{"formula": "murdochite-type MnNi6O8", "xc": "r2SCAN+U", "max. atomic moment [μ_B]": 2.66, "energy change from FM to the most stable non-FM ordering [meV per magnetic atom]": -93.3}
{"formula": "N2TaY", "sg": "Pnma", "xc": "r²SCAN", "heat of formation [eV/atom]": -1.6}
{"formula": "Cu2GaSc3 (01-13)", "sg": "P-3m1", "xc": "r²SCAN", "surface energy per unit area [J/m2]": 1.4}
{"formula": "tantalum diantimonide", "sg": "C2/m", "xc": "r²SCAN", "net magnetic moment μ [Bohr magnetons per atom]": 0.0}
{"formula": "CuPm (111)", "sg": "Cmcm", "xc": "r²SCAN", "work function φ [eV]": 3.1}
{"formula": "monoclinic sulfur hexafluoride (31-1)", "xc": "r2SCAN+rVV10", "surface energy per unit area [J/m2]": 0.1}
{"formula": "zirconium germanate", "sg": "I4_1/a", "xc": "HSE06", "theoretical direct band gap [eV]": 5.93, "bandgap calculated with spin–orbit coupling (SOC) [eV]": 5.77}
{"formula": "MgHgCd2Se4", "sg": "I-42m", "xc": "r2SCAN+rVV10", "crystal density [g/cm3]": 5.70, "signed distance to the hull of all other phases (positive above) [meV per atom]": 18, "cohesive energy E_c [eV/atom]": 2.78}
{"formula": "B10La2Os", "sg": "Pbam", "xc": "r²SCAN", "net magnetic moment μ [Bohr magnetons per atom]": 0.0}
{"formula": "ordered Mg0.5Zn0.5Se0.5S0.5", "sg": "P3m1", "xc": "HSE06", "theoretical band-gap energy [eV]": 3.1}
{"formula": "HfSbTe", "sg": "Immm", "xc": "r2SCAN+rVV10", "bulk modulus B_0 [GPa]": 86}
{"formula": "Y6Ir5", "sg": "I4/mmm", "case": "(001) surface", "xc": "r²SCAN", "work function φ [eV]": 3.7}
{"formula": "In2GeTe", "sg": "I-42d", "xc": "HSE06", "theoretical direct band gap [eV]": 0.50}
{"formula": "aluminum antimonide", "xc": "the RPA on formation and cohesion (on r2SCAN's orbitals)", "atomisation energy per atom within the random phase approximation (RPA) [eV/atom]": 3.30, "ACFDT-RPA formation energy [eV/atom]": -0.33, "lab value": "cohesive energy 652 kJ/mol (heats of formation), formation enthalpy -50.4 kJ/mol (zincblende, 298.15 K)"}
{"formula": "AsCdP (001)", "sg": "C2", "xc": "r2SCAN+rVV10", "surface energy per unit area [J/m2]": 0.8}
{"formula": "zircon gadolinium vanadate", "xc": "r2SCAN+U", "crystal density [g/cm3]": 5.48, "signed distance to the hull of all other phases (positive above) [meV per atom]": -205, "lab value": "density 5.47 g/cm³ (single crystal)"}
{"formula": "RbNaCdO2", "sg": "C2/c", "xc": "r²SCAN", "bulk modulus B_0 [GPa]": 53}
{"formula": "CoZn3 (11-20)", "sg": "P6_3/mmc", "xc": "r²SCAN", "work function φ [eV]": 4.4}
{"formula": "Fe(C4H8O2)Cl2·2H2O", "sg": "P2_1/c", "xc": "r2SCAN+rVV10", "volume [A^3/atom]": 10, "lab value": "volume 10.00 Å³/atom (100 K, diffraction)"}
{"formula": "B6HfTa2", "sg": "P6/mmm", "xc": "r²SCAN", "heat of formation [eV/atom]": -0.8}
{"formula": "Bi2O5", "sg": "C2/c", "xc": "r²SCAN", "heat of formation [eV/atom]": -0.7}
{"formula": "CGeV3", "sg": "Cmcm", "case": "double counting: fixed, bands: r2scan, kelvin: 600", "xc": "r2SCAN+DMFT at 600 K with a fixed double counting, paramagnetic", "PM-state E_gap (DMFT) [eV]": 0.0, "mass enhancement m*/m from DFT+DMFT": 1.24}
{"formula": "gallium antimonide", "xc": "the relaxation of a second structure type (r2SCAN+rVV10)", "DFT bandgap shift ΔE_g on going to the rocksalt phase [eV]": -0.52, "change in volume ΔV/V_0 upon conversion to the B1 (rock salt) phase [%]": -18.1}
{"formula": "lithium pyrosilicate", "sg": "P-42_1m", "xc": "HSE06", "theoretical direct band gap [eV]": 6.90}